Computed values

- cubic Hg6GeTe4S4 (F-43m): r2SCAN+rVV10 volume 29.1 Å³ per atom
- cubic Sr2AuP (Fm-3m): r2SCAN+rVV10 volume 26.0 Å³ per atom
- Y2AuC2 (I4/mmm): r2SCAN volume 17.0 Å³ per atom
- orthorhombic Mg4Sc2Zr3N9 (Immm): r2SCAN volume 11.3 Å³ per atom
- Sc2ZrN3 (P63/mmc): r2SCAN volume 11.6 Å³ per atom
- orthorhombic In4S3 (Pnma): r2SCAN volume 28.6 Å³ per atom
- CrF2 (P21/c): r2SCAN+U volume 13.1 Å³ per atom [observed: volume 12.96 Å³/atom (diffraction)]
- monoclinic Ni2V8O15 (C2/c): r2SCAN volume 9.8 Å³ per atom
- hexagonal barium ditelluride (BaTe2) (P6_3/mmc): HSE06+D3 volume 46.0 Å³ per atom
- triclinic K2Li2Ba4Ag4Po3Te9 (P1): r2SCAN+rVV10 volume 31.4 Å³ per atom
- bcc elemental bismuth, spin-paired calculation: r2SCAN+rVV10 volume 30.6 Å³ per atom [observed: Bi (R-3m): volume 34.99 Å³/atom (4 K, diffraction)]
- TiMn2 (P63/mmc): r2SCAN volume 14.2 Å³ per atom [observed: volume 13.38 Å³/atom (diffraction)]
- orthorhombic PbTi2O5 (Pbam): r2SCAN volume 12.7 Å³ per atom
- tetragonal ZrNb13N (P4/mmm): r2SCAN volume 17.4 Å³ per atom
- tetragonal TbNi4P2 (P4_2/mnm): r2SCAN volume 12.8 Å³ per atom
- monoclinic KNaSi2O5 (P2_1/c): r2SCAN+rVV10 volume 13.2 Å³ per atom [observed: volume 14.52 Å³/atom (diffraction)]
- rhombohedral KOsCl6 (R-3): r2SCAN+rVV10 volume 24.9 Å³ per atom
- rhombohedral CaPb4Se5 (R-3m): r2SCAN+rVV10 volume 28.4 Å³ per atom
- ThBeSi (P63/mmc): r2SCAN volume 19.1 Å³ per atom
- cubic NiBe3 (Pm-3m): r2SCAN volume 8.4 Å³ per atom
- CaTiCl6 (P321): r2SCAN+U+rVV10 volume 25.4 Å³ per atom
- tetragonal LuB3C (P4/mbm): r2SCAN volume 9.2 Å³ per atom
- rhombohedral Fe6Co2Sn (R-3): r2SCAN volume 12.5 Å³ per atom
- cubic CsSrAsO3 (P2_13): r2SCAN volume 22.5 Å³ per atom